Simulation summary

According to r2SCAN, IrLiNa2H6 [Fm-3m] has a cell volume per atom of 9.4 Å3/atom.

At the r2SCAN+D4 level, zirconium dichloride [C2/m] shows a cell volume per atom of 22.8 Å3/atom. When ZrCl2 (R3m) is measured, the volume is 21.33 Å³/atom (diffraction).

At the r2SCAN+rVV10 level, ScZnLiN2 [P3m1] shows a cell volume per atom of 10.1 Å3/atom.

According to r2SCAN0, LuNaCs2F6 [Fm-3m] has a cell volume per atom of 17.9 Å3/atom.

At the r2SCAN+U+rVV10 level, Mn4AsCl5 [P2/m] shows a cell volume per atom of 28.3 Å3/atom.

According to r2SCANh, Cu3Li5S4 [P-43m] has a cell volume per atom of 14.4 Å3/atom.

According to r2SCAN, strontium arsenate [R-3m] has a cell volume per atom of 13.9 Å3/atom.

At the r2SCAN level, Pt3MgS4 [Pm-3n] (without spin polarization) shows a cell volume per atom of 17.7 Å3/atom.

At the PBE level, CsCl-type AgSc shows a cell volume per atom of 20.3 Å3/atom. Experimentally, AgSc (Pm-3m) has a volume of 19.86 Å³/atom (diffraction).

According to r2SCAN+U, Na2NiAlF7 [Imma] has a cell volume per atom of 11.7 Å3/atom.

At the r2SCAN level, Pt2ScY [P21/m] shows a cell volume per atom of 20.2 Å3/atom.

At the r2SCAN level, Pd5FeH [Cm] shows a cell volume per atom of 12.9 Å3/atom.

At the r2SCAN level, GdLa2As2 [R-3m] shows a cell volume per atom of 31.8 Å3/atom.

According to PBE, InPt2Zr2Sb [I-42d] has a cell volume per atom of 22.0 Å3/atom.

At the PBE level, CrLiKO4 [P63] shows a cell volume per atom of 16.4 Å3/atom. Experiment gives CrLiKO4 (Pna21) a volume of 15.01 Å³/atom (diffraction).

According to r2SCAN, SnCaSr2Se4 [Cm] has a cell volume per atom of 29.3 Å3/atom.